Relaxed structures from a DFT study of Pd on Sc's site in Sc2O3 (Ia-3)

They can include metastable forms and reference structures, such as a clean host or a free molecule. Learned potentials proposed many of the starting structures, and made any amorphous part.

A periodic cell (O48PdSc31, charge +2, net moment 1 μB), relaxed in DD-RSH-CAM with forces of up to 0.21 eV/Å left:
80
Lattice="0 0 -9.8336 0 9.8336 0 9.8336 0 0" pbc="T T T"
Sc 2.463 2.815 -9.795
O 8.4 8.694 -9.122
O 3.537 1.292 -8.896
O 6.304 3.626 -8.89
O 1.399 6.218 -8.873
O 8.949 1.32 -8.601
O 5.838 6.294 -8.556
O 6.226 0.951 -8.452
O 0.933 3.549 -8.536
O 8.54 5.974 -8.455
O 3.913 8.455 -8.543
O 1.183 8.937 -8.529
O 3.614 3.961 -8.446
Sc 4.919 2.464 -7.72
Sc 0.082 7.291 -7.654
Sc 2.8 0.032 -7.37
Sc 2.127 4.901 -7.359
Sc 7.014 4.931 -7.368
Sc 7.683 0.068 -7.301
Sc 0.032 2.473 -7.027
Sc 4.886 7.37 -7.031
O 1.288 0.939 -6.294
O 8.546 3.983 -6.323
O 3.614 5.861 -6.289
O 8.864 8.469 -6.322
O 6.194 8.898 -6.298
O 3.962 1.379 -6.218
O 5.861 3.543 -6.221
O 0.952 6.297 -6.194
O 8.446 1.309 -5.889
O 1.381 3.616 -5.861
O 6.28 6.22 -5.873
O 3.507 8.542 -5.865
Sc 0.006 0.007 -4.921
Sc 4.896 0.001 -4.913
Sc 2.465 2.11 -4.908
Sc 7.358 2.819 -4.926
Sc 4.909 4.909 -4.918
Sc 9.83 4.897 -4.905
Sc 2.472 7.02 -4.888
Sc 7.348 7.717 -4.939
O 6.304 1.284 -3.981
O 3.533 3.617 -3.97
O 8.444 6.212 -3.991
O 1.37 8.534 -3.949
O 0.942 1.378 -3.6
O 8.883 3.524 -3.625
O 3.969 6.293 -3.615
O 5.857 8.445 -3.606
O 8.525 8.891 -3.585
O 3.613 0.939 -3.524
O 6.21 3.965 -3.543
O 1.279 5.858 -3.52
Sc 4.92 2.454 -2.811
Sc 9.788 7.363 -2.832
Sc 2.8 4.896 -2.463
Sc 7.721 4.895 -2.484
Sc 2.093 9.83 -2.483
Sc 7.016 9.807 -2.486
Sc 9.825 2.481 -2.109
Sc 4.886 7.357 -2.119
O 1.291 3.931 -1.376
O 6.19 5.841 -1.4
O 3.605 8.88 -1.388
O 8.593 0.898 -1.341
O 5.897 1.367 -1.3
O 3.962 3.51 -1.284
O 8.884 6.276 -1.313
O 0.856 8.537 -1.265
O 1.303 1.238 -0.855
O 8.449 3.61 -0.946
O 3.509 6.207 -0.948
O 6.335 8.536 -0.901
Sc 7.307 6.926 -0.076
Sc 4.904 0.005 0.001
Pd 9.824 0.035 -0.048
Sc 7.354 2.118 -0.004
Sc 0.008 4.917 -0.01
Sc 4.889 4.897 0
Sc 2.456 7.733 -0.013

A periodic cell (O48PdSc31, charge +1), relaxed in DD-RSH-CAM with forces of up to 0.14 eV/Å left:
80
Lattice="0 0 -9.8336 0 9.8336 0 9.8336 0 0" pbc="T T T"
Pd 9.822 0.003 -9.832
Sc 7.363 2.095 -9.828
Sc 2.454 2.818 -9.799
O 8.514 8.592 -8.969
O 3.536 1.302 -8.895
O 6.303 3.621 -8.892
O 1.373 6.237 -8.888
O 8.959 1.313 -8.589
O 6.224 0.947 -8.452
O 0.928 3.548 -8.533
O 8.53 5.897 -8.455
O 5.852 6.315 -8.549
O 3.927 8.457 -8.538
O 1.233 8.972 -8.524
O 3.612 3.977 -8.447
Sc 4.919 2.468 -7.721
Sc 9.828 7.374 -7.741
Sc 2.806 0.036 -7.368
Sc 2.1 4.931 -7.367
Sc 7.017 4.929 -7.375
Sc 7.731 9.83 -7.373
Sc 0.025 2.468 -7.016
Sc 4.897 7.377 -7.025
O 1.291 0.941 -6.287
O 8.539 3.973 -6.311
O 3.609 5.868 -6.296
O 6.204 8.896 -6.312
O 3.965 1.388 -6.211
O 5.857 3.539 -6.213
O 0.93 6.315 -6.213
O 8.88 8.455 -6.234
O 8.448 1.295 -5.896
O 1.378 3.624 -5.857
O 6.286 6.215 -5.865
O 3.511 8.551 -5.862
Sc 4.907 0.002 -4.916
Sc 9.825 0.001 -4.915
Sc 2.456 2.113 -4.902
Sc 7.366 2.807 -4.926
Sc 4.907 4.918 -4.918
Sc 9.825 4.919 -4.916
Sc 2.448 7.028 -4.905
Sc 7.359 7.724 -4.931
O 6.304 1.284 -3.971
O 3.529 3.621 -3.966
O 8.436 6.213 -3.974
O 1.368 8.541 -3.936
O 0.935 1.384 -3.598
O 8.884 3.522 -3.62
O 3.959 6.296 -3.619
O 5.85 8.449 -3.622
O 3.611 0.942 -3.52
O 6.204 3.97 -3.538
O 1.275 5.863 -3.52
O 8.523 8.896 -3.545
Sc 4.92 2.459 -2.806
Sc 9.791 7.37 -2.817
Sc 2.082 0.007 -2.462
Sc 2.796 4.908 -2.457
Sc 7.713 4.904 -2.464
Sc 7.008 9.802 -2.463
Sc 9.819 2.463 -2.092
Sc 4.894 7.371 -2.111
O 1.284 3.939 -1.376
O 6.202 5.861 -1.387
O 3.588 8.891 -1.382
O 8.581 0.867 -1.309
O 5.886 1.378 -1.292
O 3.962 3.522 -1.284
O 8.885 6.29 -1.301
O 0.854 8.527 -1.243
O 1.3 1.244 -0.863
O 8.443 3.601 -0.944
O 3.513 6.215 -0.939
O 6.278 8.534 -0.937
Sc 4.906 0.001 0
Sc 4.909 4.917 0
Sc 9.824 4.919 0
Sc 7.36 7.018 -0.032
Sc 2.451 7.742 -0.006

A periodic cell (O48PdSc31, net moment 1 μB), relaxed in DD-RSH-CAM:
80
Lattice="0 0 -9.8336 0 9.8336 0 9.8336 0 0" pbc="T T T"
Sc 2.439 2.805 -9.816
Sc 4.908 4.919 -9.832
Sc 9.822 4.918 -9.832
Sc 2.452 7.735 -9.796
O 3.523 1.293 -8.888
O 6.292 3.622 -8.898
O 1.38 6.187 -8.893
O 8.501 8.565 -8.927
O 8.918 1.348 -8.596
O 6.219 0.947 -8.461
O 0.932 3.531 -8.535
O 8.53 5.878 -8.454
O 5.858 6.305 -8.543
O 3.997 8.454 -8.536
O 3.613 3.969 -8.448
O 1.354 8.805 -8.351
Sc 4.917 2.457 -7.728
Sc 0.019 7.376 -7.723
Sc 2.101 4.915 -7.371
Sc 7.02 4.921 -7.385
Sc 2.809 9.826 -7.363
Sc 7.737 9.831 -7.395
Sc 0.01 2.455 -7.029
Sc 4.915 7.376 -7.02
O 1.29 0.946 -6.29
O 8.537 3.972 -6.312
O 3.614 5.861 -6.297
O 6.212 8.898 -6.311
O 3.97 1.389 -6.204
O 5.853 3.539 -6.216
O 0.937 6.295 -6.202
O 8.881 8.453 -6.218
O 8.446 1.295 -5.888
O 1.373 3.618 -5.858
O 6.294 6.211 -5.861
O 3.533 8.537 -5.845
Sc 4.908 0.003 -4.917
Sc 9.825 0.001 -4.915
Sc 2.449 2.107 -4.907
Sc 7.365 2.812 -4.927
Sc 4.908 4.919 -4.917
Sc 9.824 4.918 -4.915
Sc 2.449 7.024 -4.907
Sc 7.365 7.731 -4.924
O 6.282 1.3 -3.987
O 3.522 3.626 -3.972
O 8.441 6.219 -3.975
O 1.37 8.541 -3.944
O 0.932 1.385 -3.614
O 8.876 3.542 -3.631
O 3.96 6.297 -3.615
O 5.843 8.448 -3.629
O 3.603 0.939 -3.522
O 6.2 3.976 -3.536
O 1.277 5.867 -3.52
O 8.524 8.892 -3.542
Sc 4.9 2.459 -2.812
Sc 9.802 7.382 -2.804
Sc 7.004 0.01 -2.469
Sc 7.714 4.922 -2.462
Sc 2.076 0.008 -2.438
Sc 2.793 4.914 -2.449
Sc 9.794 2.461 -2.11
Sc 4.898 7.38 -2.103
O 8.46 1.032 -1.481
O 1.283 3.959 -1.376
O 6.201 5.868 -1.385
O 3.594 8.889 -1.372
O 5.817 1.382 -1.295
O 3.957 3.533 -1.289
O 8.883 6.306 -1.298
O 0.898 8.489 -1.237
O 1.312 1.271 -0.905
O 8.433 3.65 -0.94
O 3.521 6.214 -0.935
O 6.291 8.544 -0.943
Sc 4.906 0.001 0
Pd 9.823 0.001 0.001
Sc 7.364 2.102 -0.036
Sc 7.375 7.03 -0.017

A periodic cell (O48PdSc31, charge -1, net moment 2 μB), relaxed in DD-RSH-CAM with forces of up to 0.14 eV/Å left:
80
Lattice="0 0 -9.8336 0 9.8336 0 9.8336 0 0" pbc="T T T"
Sc 7.379 7.027 -9.824
Sc 2.447 7.725 -9.827
O 3.523 1.293 -8.887
O 6.288 3.622 -8.897
O 1.381 6.187 -8.896
O 8.363 8.488 -8.799
O 6.185 0.939 -8.455
O 8.796 1.467 -8.491
O 0.948 3.524 -8.544
O 3.623 3.973 -8.452
O 8.537 5.831 -8.454
O 5.853 6.29 -8.536
O 4.002 8.452 -8.54
O 1.344 8.796 -8.368
Sc 4.913 2.452 -7.733
Sc 9.824 7.385 -7.728
Sc 7.724 0.008 -7.388
Sc 2.101 4.913 -7.384
Sc 7.021 4.907 -7.384
Sc 2.803 9.82 -7.382
Sc 9.817 2.455 -7.033
Sc 4.923 7.38 -7.024
O 1.291 0.95 -6.312
O 8.533 3.979 -6.291
O 3.622 5.856 -6.305
O 6.21 8.894 -6.294
O 3.972 1.384 -6.212
O 5.856 3.532 -6.212
O 0.938 6.29 -6.213
O 8.892 8.451 -6.189
O 1.383 3.624 -5.862
O 6.302 6.21 -5.86
O 3.543 8.535 -5.857
O 8.453 1.295 -5.833
Sc -0.001 -0.001 -4.918
Sc 4.917 0.001 -4.92
Sc 2.451 2.102 -4.921
Sc 7.379 2.809 -4.912
Sc -0.001 4.916 -4.919
Sc 4.916 4.917 -4.92
Sc 2.452 7.023 -4.928
Sc 7.38 7.732 -4.916
O 6.289 1.298 -3.981
O 3.531 3.624 -3.978
O 8.448 6.209 -3.978
O 1.38 8.537 -4.005
O 0.938 1.383 -3.649
O 8.892 3.543 -3.626
O 3.974 6.301 -3.625
O 5.857 8.45 -3.627
O 3.622 0.939 -3.546
O 6.209 3.976 -3.534
O 1.299 5.855 -3.547
O 8.54 8.885 -3.526
Sc 4.909 2.452 -2.813
Sc 0.012 7.378 -2.807
Sc 7.028 0.013 -2.456
Sc 2.808 4.924 -2.455
Sc 7.731 4.921 -2.454
Sc 2.107 9.826 -2.451
Sc 0.007 2.448 -2.111
Sc 4.92 7.381 -2.105
O 8.487 1.037 -1.471
O 1.293 4.003 -1.383
O 6.207 5.858 -1.387
O 3.645 8.893 -1.385
O 5.829 1.381 -1.297
O 3.978 3.544 -1.302
O 8.885 6.309 -1.295
O 1.037 8.365 -1.348
O 1.467 1.345 -1.04
O 8.45 3.646 -0.943
O 3.542 6.21 -0.943
O 6.308 8.54 -0.95
Sc 4.915 -0.001 -0.003
Pd 9.832 -0.001 -0.003
Sc 7.386 2.108 -0.01
Sc 2.452 2.804 -0.017
Sc 4.917 4.917 -0.002
Sc 9.831 4.916 -0.002

A periodic cell (O48PdSc31, charge -2, net moment 1 μB), relaxed in DD-RSH-CAM:
80
Lattice="0 0 -9.8336 0 9.8336 0 9.8336 0 0" pbc="T T T"
Sc 7.382 7.04 -9.818
Sc 2.455 7.7 -9.827
O 3.504 1.291 -8.889
O 6.258 3.629 -8.902
O 1.377 6.168 -8.899
O 8.299 8.484 -8.74
O 6.139 0.929 -8.455
O 0.943 3.516 -8.545
O 3.615 3.976 -8.457
O 8.531 5.822 -8.46
O 5.854 6.286 -8.534
O 4.027 8.455 -8.536
O 8.596 1.68 -8.353
O 1.379 8.737 -8.336
Sc 4.892 2.448 -7.74
Sc 9.81 7.402 -7.729
Sc 7.709 0.054 -7.389
Sc 2.092 4.906 -7.392
Sc 7.015 4.899 -7.387
Sc 2.797 9.813 -7.392
Sc 9.799 2.472 -7.012
Sc 4.935 7.389 -7.024
O 1.284 0.948 -6.326
O 8.52 3.999 -6.268
O 3.624 5.854 -6.314
O 6.213 8.905 -6.283
O 3.969 1.384 -6.21
O 5.85 3.529 -6.213
O 0.931 6.287 -6.225
O 8.89 8.46 -6.182
O 1.383 3.633 -5.854
O 6.301 6.211 -5.86
O 3.552 8.528 -5.862
O 8.453 1.303 -5.77
Sc 4.912 0 -4.921
Sc 9.828 0.001 -4.922
Sc 2.44 2.092 -4.929
Sc 7.379 2.819 -4.892
Sc 4.912 4.917 -4.92
Sc 9.829 4.917 -4.921
Sc 2.447 7.016 -4.948
Sc 7.385 7.742 -4.913
O 1.371 8.532 -4.072
O 6.273 1.306 -3.98
O 3.523 3.622 -3.982
O 8.442 6.202 -3.988
O 0.936 1.373 -3.659
O 3.612 0.929 -3.559
O 8.895 3.547 -3.615
O 1.305 5.836 -3.574
O 3.976 6.306 -3.629
O 5.857 8.45 -3.631
O 6.202 3.981 -3.528
O 8.542 8.885 -3.517
Sc 4.889 2.446 -2.818
Sc 0.027 7.361 -2.827
Sc 7.029 0.021 -2.451
Sc 2.812 4.936 -2.454
Sc 7.734 4.928 -2.451
Sc 2.117 9.779 -2.453
Sc 0.016 2.432 -2.112
Sc 4.933 7.386 -2.102
O 8.446 1.097 -1.505
O 1.228 8.156 -1.487
O 1.295 4.012 -1.384
O 6.212 5.859 -1.385
O 3.687 8.905 -1.386
O 5.798 1.38 -1.307
O 3.971 3.547 -1.307
O 8.882 6.317 -1.296
O 1.526 1.35 -1.102
O 6.321 8.544 -0.954
O 8.448 3.667 -0.942
O 3.566 6.206 -0.94
Sc 4.914 0.001 -0.004
Sc 7.37 2.135 -0.015
Sc 2.443 2.795 -0.023
Sc 4.912 4.917 -0.005
Sc 9.831 4.917 -0.004
Pd 9.828 9.833 -0.004

A periodic cell (O48PdSc31, charge -3), relaxed in DD-RSH-CAM:
80
Lattice="0 0 -9.8336 0 9.8336 0 9.8336 0 0" pbc="T T T"
Sc 0.006 4.922 -9.831
Sc 4.943 4.93 -9.83
Sc 7.412 7.057 -9.822
Sc 2.484 7.692 -9.743
O 3.525 1.307 -8.865
O 6.29 3.631 -8.89
O 1.395 6.15 -8.877
O 8.256 8.431 -8.68
O 6.168 0.95 -8.453
O 0.967 3.518 -8.537
O 8.542 5.803 -8.46
O 5.863 6.289 -8.523
O 4.076 8.474 -8.511
O 8.694 1.592 -8.422
O 3.647 3.994 -8.434
O 1.444 8.678 -8.236
Sc 4.914 2.455 -7.727
Sc 9.818 7.425 -7.731
Sc 7.741 0.046 -7.417
Sc 2.098 4.91 -7.374
Sc 7.03 4.908 -7.387
Sc 2.803 9.813 -7.376
Sc 9.803 2.462 -7.039
Sc 4.948 7.393 -7.008
O 1.294 0.966 -6.324
O 8.529 3.998 -6.27
O 3.626 5.863 -6.295
O 6.216 8.91 -6.279
O 3.984 1.397 -6.198
O 5.857 3.538 -6.199
O 0.931 6.285 -6.209
O 8.911 8.472 -6.187
O 1.386 3.635 -5.85
O 6.304 6.208 -5.856
O 8.458 1.32 -5.795
O 3.559 8.536 -5.838
Sc 4.912 0.01 -4.91
Sc 9.828 0.015 -4.924
Sc 2.443 2.1 -4.918
Sc 7.388 2.823 -4.887
Sc 0.005 4.928 -4.909
Sc 4.917 4.924 -4.908
Sc 2.434 7.027 -4.935
Sc 7.386 7.756 -4.937
O 6.267 1.317 -3.983
O 3.527 3.634 -3.971
O 8.444 6.221 -3.978
O 1.351 8.54 -4.037
O 0.93 1.405 -3.687
O 3.61 0.93 -3.556
O 8.906 3.562 -3.61
O 1.31 5.847 -3.571
O 3.975 6.315 -3.615
O 5.837 8.451 -3.626
O 8.478 8.917 -3.624
O 6.206 3.982 -3.521
Sc 4.882 2.444 -2.806
Sc 9.814 7.414 -2.809
Sc 7.019 0.005 -2.458
Sc 7.75 4.921 -2.438
Sc 2.814 4.963 -2.44
Sc 2.097 9.789 -2.409
Sc 0.07 2.429 -2.103
Sc 4.926 7.399 -2.084
O 8.38 1.196 -1.592
O 1.311 4.066 -1.37
O 6.221 5.865 -1.386
O 1.279 8.042 -1.42
O 3.68 8.912 -1.357
O 5.785 1.383 -1.297
O 4.004 3.583 -1.3
O 8.885 6.286 -1.3
O 1.678 1.472 -1.181
Pd 9.582 9.41 -0.951
O 8.47 3.671 -0.924
O 3.592 6.215 -0.912
O 6.301 8.545 -0.947
Sc 4.915 0.017 0.001
Sc 7.406 2.125 -0.003
Sc 2.479 2.827 -0.023

A periodic cell (O48PdSc31, charge +3, net moment 2 μB), relaxed in HSE06 with forces of up to 0.30 eV/Å left:
80
Lattice="0 0 -9.8336 0 9.8336 0 9.8336 0 0" pbc="T T T"
Sc 2.463 2.81 -9.807
Sc 9.83 4.909 -9.81
Sc 2.468 7.743 -9.83
Sc 4.921 9.815 -9.804
Sc 7.328 2.161 -9.729
O 8.521 8.577 -8.969
O 3.548 1.301 -8.908
O 6.308 3.638 -8.888
O 1.384 6.234 -8.892
O 8.95 1.318 -8.62
O 5.858 6.316 -8.555
O 0.949 3.536 -8.523
O 3.625 3.98 -8.475
O 8.539 5.888 -8.451
O 3.935 8.459 -8.542
O 1.228 8.986 -8.522
O 6.216 0.959 -8.416
Sc 4.903 2.478 -7.706
Sc 0 7.354 -7.732
Sc 2.815 0.031 -7.382
Sc 2.126 4.94 -7.373
Sc 7.036 4.938 -7.375
Sc 7.733 9.821 -7.366
Sc 0.025 2.457 -7.031
Sc 4.902 7.388 -7.039
O 1.278 0.922 -6.306
O 8.562 3.966 -6.325
O 3.639 5.866 -6.299
O 6.203 8.894 -6.316
O 3.96 1.384 -6.218
O 5.859 3.553 -6.207
O 0.947 6.31 -6.21
O 8.88 8.436 -6.212
O 8.446 1.287 -5.907
O 6.314 6.224 -5.866
O 3.513 8.56 -5.861
O 1.435 3.625 -5.826
Sc 4.918 0.005 -4.947
Sc 2.415 2.028 -4.947
Sc 7.372 2.795 -4.947
Sc 9.827 4.931 -4.926
Sc 4.971 4.984 -4.945
Sc 2.455 7.034 -4.911
Sc 7.364 7.721 -4.936
Sc 9.826 9.821 -4.92
O 3.352 3.696 -4.053
O 6.328 1.259 -3.967
O 8.434 6.221 -3.97
O 1.383 8.543 -3.93
O 0.934 1.374 -3.617
O 8.876 3.531 -3.639
O 3.963 6.292 -3.618
O 5.84 8.432 -3.639
O 3.64 1.039 -3.504
O 6.15 3.948 -3.535
O 1.27 5.87 -3.511
O 8.544 8.926 -3.478
Sc 9.802 7.351 -2.8
Sc 5.031 2.394 -2.729
Sc 2.108 0.01 -2.464
Sc 7.71 4.899 -2.47
Sc 6.954 9.738 -2.493
Sc 2.767 4.992 -2.401
Sc 0.058 2.533 -2.151
Sc 4.9 7.364 -2.109
O 8.692 0.718 -1.416
O 3.964 3.525 -1.369
O 1.292 3.963 -1.372
O 6.207 5.847 -1.394
O 3.615 8.909 -1.394
O 5.987 1.381 -1.27
O 8.893 6.248 -1.298
O 0.893 8.501 -1.238
O 8.454 3.515 -0.963
O 1.315 1.248 -0.887
O 3.517 6.227 -0.924
O 6.279 8.524 -0.935
Sc 4.914 4.939 -0.002
Sc 7.37 7.008 -0.039
Pd 0.015 9.802 -0.016

A periodic cell (O48PdSc31, charge +2, net moment 1 μB), relaxed in HSE06 with forces of up to 0.10 eV/Å left:
80
Lattice="0 0 -9.8336 0 9.8336 0 9.8336 0 0" pbc="T T T"
Sc 4.902 0.012 -9.827
Sc 2.459 2.81 -9.796
Sc 4.891 4.901 -9.832
O 8.397 8.684 -9.122
O 3.533 1.292 -8.896
O 6.309 3.631 -8.893
O 1.404 6.216 -8.883
O 8.938 1.324 -8.594
O 5.841 6.302 -8.556
O 0.93 3.542 -8.538
O 3.921 8.451 -8.545
O 1.201 8.939 -8.521
O 6.212 0.955 -8.443
O 3.615 3.965 -8.442
O 8.545 5.954 -8.448
Sc 4.918 2.469 -7.718
Sc 0.069 7.308 -7.682
Sc 2.801 0.033 -7.37
Sc 2.122 4.907 -7.365
Sc 7.015 4.931 -7.367
Sc 7.681 0.056 -7.316
Sc 0.027 2.473 -7.027
Sc 4.887 7.371 -7.03
O 1.286 0.94 -6.299
O 8.546 3.983 -6.327
O 3.616 5.859 -6.295
O 8.867 8.462 -6.316
O 6.188 8.9 -6.302
O 3.965 1.386 -6.213
O 5.857 3.539 -6.214
O 0.942 6.31 -6.202
O 8.437 1.303 -5.889
O 1.385 3.621 -5.861
O 6.286 6.217 -5.869
O 3.503 8.547 -5.863
Sc 0.006 0.005 -4.926
Sc 4.894 0.001 -4.911
Sc 2.463 2.111 -4.907
Sc 7.359 2.818 -4.928
Sc 4.91 4.913 -4.918
Sc 9.828 4.901 -4.91
Sc 2.467 7.023 -4.895
Sc 7.353 7.721 -4.941
O 6.308 1.283 -3.984
O 3.528 3.622 -3.973
O 8.437 6.209 -3.993
O 1.375 8.538 -3.952
O 0.938 1.382 -3.604
O 8.888 3.518 -3.629
O 3.969 6.302 -3.619
O 5.857 8.441 -3.604
O 8.529 8.896 -3.58
O 3.615 0.941 -3.517
O 6.206 3.969 -3.537
O 1.277 5.856 -3.518
Sc 4.92 2.456 -2.81
Sc 9.789 7.362 -2.834
Sc 2.8 4.897 -2.461
Sc 7.722 4.897 -2.482
Sc 2.091 9.83 -2.479
Sc 7.021 9.815 -2.494
Sc 9.822 2.475 -2.106
Sc 4.889 7.351 -2.119
O 1.289 3.93 -1.383
O 6.194 5.847 -1.399
O 3.619 8.883 -1.394
O 8.586 0.894 -1.348
O 5.891 1.372 -1.299
O 3.963 3.506 -1.281
O 8.89 6.277 -1.31
O 0.858 8.516 -1.264
O 1.306 1.227 -0.851
O 8.441 3.611 -0.944
O 3.508 6.204 -0.948
O 6.355 8.545 -0.894
Sc 7.331 6.931 -0.059
Pd 9.804 0.013 -0.031
Sc 7.35 2.114 0
Sc 0.01 4.912 -0.012
Sc 2.462 7.735 -0.013

A periodic cell (O48PdSc31, charge +3, net moment 2 μB), relaxed in DD-RSH-CAM with forces of up to 0.19 eV/Å left:
80
Lattice="0 0 -9.8336 0 9.8336 0 9.8336 0 0" pbc="T T T"
Sc 7.404 2.101 -9.813
Sc 2.46 2.808 -9.806
Sc 9.831 4.912 -9.821
Sc 4.921 9.814 -9.821
O 8.547 8.583 -8.98
O 3.568 1.299 -8.895
O 6.316 3.603 -8.889
O 1.382 6.236 -8.886
O 8.991 1.325 -8.598
O 5.849 6.29 -8.567
O 0.95 3.545 -8.518
O 3.624 3.973 -8.479
O 8.531 5.899 -8.459
O 3.927 8.45 -8.549
O 1.248 8.963 -8.522
O 6.245 0.909 -8.403
Sc 4.926 2.478 -7.714
Sc 0.006 7.348 -7.736
Sc 2.814 0.025 -7.385
Sc 7.843 0.028 -7.434
Sc 2.112 4.923 -7.383
Sc 7.035 4.929 -7.398
Sc 4.816 7.31 -7.089
Sc 0.03 2.475 -7.02
O 6.118 9.006 -6.513
O 1.282 0.916 -6.295
O 8.555 3.975 -6.312
O 3.62 5.844 -6.291
O 3.967 1.373 -6.204
O 5.862 3.586 -6.207
O 0.939 6.303 -6.201
O 8.794 8.429 -6.223
O 8.464 1.296 -5.904
O 6.284 6.313 -5.89
O 3.532 8.544 -5.863
O 1.414 3.61 -5.834
Sc 2.392 2.027 -4.952
Sc 4.851 0.033 -4.852
Sc 7.375 2.801 -4.94
Sc 0.006 4.896 -4.909
Sc 4.99 5.006 -4.936
Sc 2.45 7.035 -4.9
Sc 9.82 9.819 -4.901
Sc 7.455 7.639 -4.835
O 3.344 3.718 -4.073
O 6.325 1.262 -3.953
O 8.449 6.181 -3.951
O 1.39 8.541 -3.932
O 5.882 8.442 -3.693
O 0.923 1.362 -3.608
O 8.863 3.513 -3.619
O 3.965 6.292 -3.617
O 3.628 1.05 -3.506
O 6.149 3.949 -3.534
O 1.281 5.868 -3.511
O 8.556 8.856 -3.523
Sc 9.828 7.36 -2.779
Sc 5.039 2.39 -2.708
Sc 7.059 9.775 -2.456
Sc 2.088 0.012 -2.447
Sc 7.714 4.882 -2.44
Sc 2.76 4.989 -2.378
Sc 9.825 2.465 -2.097
Sc 4.908 7.37 -2.125
O 3.956 3.532 -1.377
O 1.286 3.948 -1.36
O 6.21 5.859 -1.397
O 3.612 8.903 -1.401
O 8.599 0.867 -1.316
O 5.932 1.367 -1.262
O 8.893 6.266 -1.299
O 0.881 8.527 -1.248
O 6.289 8.527 -0.967
O 1.319 1.251 -0.879
O 8.444 3.588 -0.939
O 3.529 6.23 -0.932
Sc 4.928 4.908 -0.013
Sc 7.378 7.017 -0.047
Sc 2.452 7.747 -0.008
Pd 0.015 9.829 -0.013
